DFT results

We ran PET-MAD-S 1.6 (machine-learned potential) on Ra2YPO6 in Fm-3m (remark: without LO-TO splitting) and found that its maximum zone-center phonon frequency (no LO-TO splitting) is 659 cm⁻¹.
When lanthanum hafnium arsenide (LaHfAs) in P4/nmm is calculated with HSEsol (remark: without LO-TO splitting), the maximum zone-center phonon frequency (no LO-TO splitting) is 195 cm⁻¹.
When lead chloride (PbCl2) in P2_1/m (+1.5% biaxial strain in the (100) plane, other dimensions held) is calculated with PBEsol (remark: without LO-TO splitting), the maximum zone-center phonon frequency (no LO-TO splitting) is 186 cm⁻¹.
In experiments on unstrained CoSi (B20 cubic, P213), the highest zone-centre phonon is 423.4 cm⁻¹ (single crystal, 40 K, inelastic neutron scattering). When cobalt silicide (CoSi) in Pnma (-1.2% biaxial strain in the (001) plane) is calculated with MACE-MPA-0 (machine-learned potential) (remark: without LO-TO splitting), the maximum zone-center phonon frequency (no LO-TO splitting) is 393 cm⁻¹.
We ran LDA on lanthanum indium telluride (LaInTe2) in Amm2 (remark: without LO-TO splitting) and found that its maximum zone-center phonon frequency (no LO-TO splitting) is 164 cm⁻¹.
When B3P2Sb in P3m1 (+0.5% biaxial strain in the (0001) plane) is calculated with r²SCAN (remark: without LO-TO splitting), the maximum zone-center phonon frequency (no LO-TO splitting) is 797 cm⁻¹.
We ran SevenNet-0 (machine-learned potential) on the Ti-Pt-Ni-Zn compound TiPtNiZn in I-4m2 (-0.75% uniaxial strain along [100]) (remark: without LO-TO splitting) and found that its maximum zone-center phonon frequency (no LO-TO splitting) is 182 cm⁻¹.
We ran r²SCAN on ordered AgIn0.5Ga0.5SeTe in C2 (+3% biaxial strain in the (001) plane) (remark: without LO-TO splitting) and found that its maximum zone-center phonon frequency (no LO-TO splitting) is 205 cm⁻¹.